DFT results

compound; space group; method; remark; formation energy [eV per atom]; expt.
Lu2C3N6; R32; r2SCAN; -; -0.93; -
ThCr2Si2-type SrCo₂Si₂; -; MACE-MPA-0 (machine-learned potential); -; -0.53; -
SrAgSbSe₃; P2₁/m, No. 11; WC; doubtful: it includes the strain energy of another functional's geometry; -0.79; -
ordered SnSi₁.₅Ge₁.₅C; I4̄m2, No. 119; vdW-DF3-opt1; doubtful: it includes the strain energy of another functional's geometry; 0.38; -
Zr₃Pt₃ZnAl₂; Amm2, No. 38; PET-OMat-S (machine-learned potential); -; -1.00; -
Ba₂CaAg₂S₄; C2/m, No. 12; r2SCAN+SOC; doubtful: it includes the strain energy of another functional's geometry; -1.66; -
GeS2; Pc; MACE-MPA-0 (machine-learned potential); -; -0.34; GeS2 (P21/c): formation enthalpy = -125 kJ/mol (at 298 K, by fluorine bomb calorimetry)
VPt₃Zn₂; P4/mmm, No. 123; LDA; doubtful: it includes the strain energy of another functional's geometry; -0.59; -
Cs₄Cu₃AgO₄; Fmm2, No. 42; MACE-MPA-0 (machine-learned potential); -; -1.01; -
RhCo₂Pt; I4̄m2, No. 119; HSE06; doubtful: it includes the strain energy of another functional's geometry; -0.27; -
ZrPd2Si2; Cmc21; GAM; doubtful: it includes the strain energy of another functional's geometry; -0.80; -
ScPd₆Pb₂; P6̄2m, No. 189; PET-OMAD-S (machine-learned potential); -; -0.41; -
Ag₂HgSI₂; Cmc2₁, No. 36; r2SCAN+rVV10; -; -0.42; -
Ti₃VCN₃; R3m, No. 160; PBEsol; -; -1.55; -
BaInSnH; P3m1, No. 156; TPSS; -; -0.49; -
La₄BBrCl₄; C2/m, No. 12; MS-PBEl; doubtful: it includes the strain energy of another functional's geometry; -1.68; -
Ti₂VO₆; Pnnm, No. 58; r2SCAN; -; -3.04; -
Ti6Cu4In5Pb; Amm2; PET-OMat-S (machine-learned potential); -; -0.09; -
hexagonal cesium vanadium trichloride; -; r2SCAN+rVV10; "not the ground state; doubtful: it includes the strain energy of another functional's geometry"; -2.06; -
ordered Mg₁.₅Zn₀.₅VO₄; R3̄m, No. 166; r2SCAN; -; -2.65; -
Hf3Se2; I4/mmm; optB88-vdW; -; -0.97; -
CoRuPt₂Ni₆Al₆; Imm2, No. 44; r2SCAN; -; -0.52; -
AlIn3O6; Imm2; HSE06; -; -1.76; -
Ba₂CuO₄; I4/mmm, No. 139; r2SCAN+D3(BJ)-ATM; -; -1.98; -
CoPdHf₃Si₄; Cm, No. 8; rMS-RPBEl; doubtful: it includes the strain energy of another functional's geometry; -0.71; -
BaNiO2; P3121; r2SCAN; -; -1.94; -
PNF2; Cmc21; PET-MAD-S 1.6+D3(BJ) (machine-learned potential); -; -1.97; -
In₃Al₃Se₂Te₄; Cm, No. 8; OFR2; doubtful: it includes the strain energy of another functional's geometry; -0.47; -
ordered Mg₀.₇₅Zn₀.₂₅O; Imm2, No. 44; r2SCAN; -; -2.58; -
SnGe2SiS8; P-4; SCAN+rVV10; doubtful: it includes the strain energy of another functional's geometry; -0.52; -
TiAl₅; Cmmm, No. 65; BEEF-vdW; doubtful: it includes the strain energy of another functional's geometry; -0.21; -
Pd₂Au₄In₃; C2/c, No. 15; HSE06; doubtful: it includes the strain energy of another functional's geometry; -0.36; -